{"compound": "Al7As3S6", "space_group": "Cmc21", "method": "r2SCAN+rVV10", "computed minimum direct energy gap [eV]": 3.42}
{"compound": "CdTeSe", "space_group": "#198", "method": "hybrid DFT (HSE06)", "computed minimum direct energy gap [eV]": 1.42}
{"compound": "B-Gd2O3", "method": "hybrid DFT (HSE06)", "computed minimum direct energy gap [eV]": 5.29, "computed fundamental gap including spin–orbit effects [eV]": 5.27, "experiment": "optical gap 5.1 eV (roughly, at an unstated temperature, by electron energy-loss spectroscopy, on a thinned polycrystal)"}
{"compound": "InAs", "space_group": "R3m", "method": "r2SCAN+rVV10", "computed minimum direct energy gap [eV]": 0.17, "experiment": "InAs (zinc blende, F-43m): band gap 0.36 eV"}
{"compound": "SnMo2O8", "space_group": "P21/c", "method": "hybrid DFT (HSE06)", "computed minimum direct energy gap [eV]": 2.90}
{"compound": "Zn2MgNF3", "space_group": "#123", "method": "hybrid DFT (HSE06)", "computed minimum direct energy gap [eV]": 4.40}
{"compound": "Ta2RuO6", "space_group": "#136", "method": "hybrid DFT (HSE06)", "computed minimum direct energy gap [eV]": 2.30}
{"compound": "Ca2Al2SnSi6O18(OH)2·2H2O", "space_group": "#14", "method": "hybrid DFT (HSE06)", "computed minimum direct energy gap [eV]": 6.55, "computed fundamental gap including spin–orbit effects [eV]": 6.42}
{"compound": "SnSr6O8", "space_group": "#225", "method": "hybrid DFT (HSE06)", "computed minimum direct energy gap [eV]": 4.07, "mass density [g/cm³]": 4.95, "energy above the lowest-energy combination of other phases [meV atom⁻¹]": 16}
{"compound": "Be11Zn2S12", "space_group": "#5", "method": "hybrid DFT (HSE06)", "computed minimum direct energy gap [eV]": 2.34}
{"compound": "AgCd4P11", "space_group": "F-43m", "method": "hybrid DFT (HSE06)", "computed minimum direct energy gap [eV]": 0.77}
{"compound": "Li3O(NO3)", "space_group": "P63/mmc", "method": "hybrid DFT (HSE06)", "computed minimum direct energy gap [eV]": 2.03}
{"compound": "Si4B12O13", "space_group": "#164", "method": "hybrid DFT (HSE06)", "computed minimum direct energy gap [eV]": 3.18}
{"compound": "AlRhRu3TiZrSi", "space_group": "#160", "method": "hybrid DFT (HSE06)", "computed minimum direct energy gap [eV]": 0.64, "mass density [g/cm³]": 8.82, "energy above the lowest-energy combination of other phases [meV atom⁻¹]": 37}
{"compound": "GdB3O6", "space_group": "#72", "method": "hybrid DFT (HSE06)", "computed minimum direct energy gap [eV]": 7.08}
{"compound": "AlAs7", "space_group": "#19", "method": "r2SCAN+rVV10", "computed minimum direct energy gap [eV]": 1.23}
{"compound": "Ga2Se5", "space_group": "I4/m", "method": "HSEsol", "computed minimum direct energy gap [eV]": 2.35, "computed fundamental gap including spin–orbit effects [eV]": 2.26, "mass density [g/cm³]": 5.28, "energy above the lowest-energy combination of other phases [meV atom⁻¹]": 40}
{"compound": "HoNaF4", "space_group": "#15", "method": "r2SCAN0", "remark": "4f levels left out", "computed minimum direct energy gap [eV]": 10.78}
{"compound": "SiSeS", "space_group": "Pna21", "method": "hybrid DFT (HSE06)", "computed minimum direct energy gap [eV]": 3.62}
{"compound": "ScAsS3", "space_group": "#11", "method": "hybrid DFT (HSE06)", "computed minimum direct energy gap [eV]": 1.90}
{"compound": "orthorhombic Ba2SiO4", "method": "r2SCAN0", "computed minimum direct energy gap [eV]": 7.55, "computed fundamental gap including spin–orbit effects [eV]": 7.55, "mass density [g/cm³]": 5.51, "energy above the lowest-energy combination of other phases [meV atom⁻¹]": -78, "experiment": "density 5.4 g/cm³"}
{"compound": "Bi3Zn8Sb13", "space_group": "#1", "method": "hybrid DFT (HSE06)", "computed minimum direct energy gap [eV]": 1.26}
{"compound": "SrPa2B2O8", "space_group": "R-3m", "method": "hybrid DFT (HSE06)", "computed minimum direct energy gap [eV]": 1.50}
{"compound": "AlCrP", "space_group": "#107", "method": "r2SCAN+rVV10", "computed minimum direct energy gap [eV]": 0.52}
{"compound": "garnet Lu3Li3Te2O12", "method": "hybrid DFT (HSE06)", "computed minimum direct energy gap [eV]": 5.37, "computed fundamental gap including spin–orbit effects [eV]": 5.37, "mass density [g/cm³]": 7.35, "energy above the lowest-energy combination of other phases [meV atom⁻¹]": -21}
{"compound": "C2F4", "space_group": "#14", "method": "hybrid DFT (HSE06)", "computed minimum direct energy gap [eV]": 6.42}
{"compound": "delafossite CuCoO2", "space_group": "R-3m", "method": "r2SCAN+U", "computed minimum direct energy gap [eV]": 2.43}
{"compound": "Ga5Lu3O12", "space_group": "#230", "method": "hybrid DFT (HSE06)", "computed minimum direct energy gap [eV]": 5.21, "experiment": "optical gap 5.53 eV (295 K, absorption onset)"}
{"compound": "TaTlO3", "space_group": "#148", "method": "hybrid DFT (HSE06)", "computed minimum direct energy gap [eV]": 4.81, "computed fundamental gap including spin–orbit effects [eV]": 3.74, "mass density [g/cm³]": 6.99, "energy above the lowest-energy combination of other phases [meV atom⁻¹]": -70}
{"compound": "AlGaCdSiAs4", "space_group": "#7", "method": "r2SCANh", "computed minimum direct energy gap [eV]": 1.94, "computed fundamental gap including spin–orbit effects [eV]": 1.86, "mass density [g/cm³]": 4.80, "energy above the lowest-energy combination of other phases [meV atom⁻¹]": 12}
{"compound": "AlGdO3 perovskite", "space_group": "#62", "method": "hybrid DFT (HSE06)", "computed minimum direct energy gap [eV]": 6.83, "experiment": "optical gap 7.08 eV (host exciton energy)"}
{"compound": "CdNa4P2", "space_group": "#5", "method": "hybrid DFT (HSE06)", "computed minimum direct energy gap [eV]": 1.21}